Crystal & Symmetry & System & Functional & Result & experiment \\
\hline
hcp Fe & P63/mmc & - & PBE & density of states within about 0.2 eV of the Fermi energy 1.270 states/eV per atom; avg. Fermi velocity v$_{F}$ 3.493 10⁵ m/s & - \\
β-quartz silicon dioxide & - & - & PBE & computed band gap E$_{g}$ 5.54 eV & SiO2 (P3221): optical gap = 8.5 eV (the onset of absorption, not the exciton's peak, at 80 K, by optical absorption, on a single crystal) \\
C$_{5}$HfTa$_{3}$W & Cm & V$_{C}$[0] (site 1 of 5), calculated in a cell of 30 atoms & rev-vdW-DF2 & density of states within about 0.4 eV of the Fermi energy 0.339 states/eV per atom & - \\
Br$_{2}$CsLi & P4/nmm & - & HSE06+D3(BJ) & computed band gap E$_{g}$ 5.25 eV & - \\